DFT results

Measurements on unstrained SiO2 (P3221) find a volume of 13.03 Å³/atom (diffraction). Calculations on α-quartz SiO₂ (biaxially strained by +2.4% in the (0001) plane) with non-SCC DFTB (tight binding) yield an atomic volume of 12.9 Å³ per atom. Calculations on Cu2InGaSe4 (space group Fmm2) with AM05 (remark: doubtful: it includes the strain energy of another functional's geometry) yield an energy relative to the I4̄ ordering of 0.421 meV per atom.